{"formula": "La₂RhCu₃", "sg": "Pmm2", "xc": "r²SCAN", "volume [Å³ per atom]": 20.9}
{"formula": "Ba₆P₂NF₃", "sg": "C2/m", "xc": "r²SCAN+rVV10", "volume [Å³ per atom]": 27.7}
{"formula": "Y₅Au₂Sb", "sg": "I4/mcm", "xc": "r²SCAN", "volume [Å³ per atom]": 26.6}
{"formula": "Zr₄PS₅", "sg": "C2/m", "xc": "r²SCAN", "volume [Å³ per atom]": 21.2}
{"formula": "Na₄Cr₂O₈·3H₂O", "sg": "Fdd2", "xc": "r²SCAN", "volume [Å³ per atom]": 11.0}
{"formula": "Rb₂KInSb₂", "sg": "Ibam", "xc": "r²SCAN+rVV10", "volume [Å³ per atom]": 40.0}
{"formula": "C₆H₃ClF₅N", "sg": "P1̄", "measured": "volume = 12.79 Å³/atom (173 K, diffraction)", "xc": "r²SCAN+rVV10", "volume [Å³ per atom]": 12.0}
{"formula": "C6H8ClNO2", "sg": "P21/c", "measured": "volume = 10.25 Å³/atom (291 K, diffraction)", "xc": "r²SCAN+rVV10", "volume [Å³ per atom]": 9.6}
{"formula": "Nd₂GeCl₂", "sg": "P3̄m1", "xc": "r²SCAN+rVV10", "volume [Å³ per atom]": 28.3}
{"formula": "MgAuZn₂", "sg": "Cmcm", "xc": "r²SCAN", "volume [Å³ per atom]": 17.4}
{"formula": "Li₂GdScF₈", "sg": "I4̄", "xc": "r²SCAN", "volume [Å³ per atom]": 11.4}
{"formula": "Tl₂USnS₄", "sg": "P2/m", "xc": "r²SCAN+rVV10", "volume [Å³ per atom]": 26.8}
{"formula": "K5PaO5", "sg": "C2/m", "xc": "r²SCAN", "volume [Å³ per atom]": 19.4}
{"formula": "CaAuInGa", "sg": "Cmc2₁", "xc": "r²SCAN", "volume [Å³ per atom]": 21.6}
{"formula": "RbCaZnF6", "sg": "Imma", "xc": "r²SCAN", "volume [Å³ per atom]": 15.2}
{"formula": "Cs₂AuF", "sg": "Pnma", "xc": "r²SCAN+rVV10", "volume [Å³ per atom]": 34.2}
{"formula": "SrAsF₅", "sg": "Pbcm", "xc": "r²SCAN", "volume [Å³ per atom]": 14.8}
{"formula": "CsPdNpTe3", "sg": "P21/m", "xc": "r²SCAN+rVV10", "volume [Å³ per atom]": 36.3}
{"formula": "Rb₃VO(CO₃)(O₂)₂", "sg": "Cm", "xc": "r²SCAN", "volume [Å³ per atom]": 16.6}
{"formula": "NaCuScCl₆", "sg": "C2", "xc": "r²SCAN", "volume [Å³ per atom]": 24.0}
{"formula": "ordered Ta₀.₅Nb₀.₅Au", "sg": "Cmm2", "xc": "r²SCAN", "volume [Å³ per atom]": 17.6}
{"formula": "YPd₄Al₈", "sg": "I4/mmm", "xc": "r²SCAN", "volume [Å³ per atom]": 16.0}
{"formula": "RbBeInF₆", "sg": "P2₁/m", "xc": "r²SCAN", "volume [Å³ per atom]": 12.8}
{"formula": "Y₂MgF₈", "sg": "C2/m", "xc": "r²SCAN", "volume [Å³ per atom]": 12.9}
{"formula": "LaPdScS₃", "sg": "P2₁/m", "xc": "r²SCAN", "volume [Å³ per atom]": 20.3}
{"formula": "La₂Pd₃P", "sg": "Fmmm", "xc": "r²SCAN", "volume [Å³ per atom]": 22.0}
{"formula": "CdAlRhS₄", "sg": "P4₁22", "xc": "r²SCAN", "volume [Å³ per atom]": 19.1}
{"formula": "Ca₂Pd₂GaAl", "sg": "Ibam", "xc": "r²SCAN", "volume [Å³ per atom]": 21.4}
{"formula": "Ti₂AlGe₃", "sg": "Amm2", "xc": "r²SCAN", "volume [Å³ per atom]": 15.8}
{"formula": "Mn₃Pd₄Ge", "sg": "I4/mmm", "xc": "r²SCAN", "volume [Å³ per atom]": 14.8}
{"formula": "Rb3PrAc2Se6", "sg": "C2/m", "xc": "r²SCAN+rVV10", "volume [Å³ per atom]": 34.9}
{"formula": "RbHIF7", "sg": "P-1", "xc": "r²SCAN", "volume [Å³ per atom]": 14.9}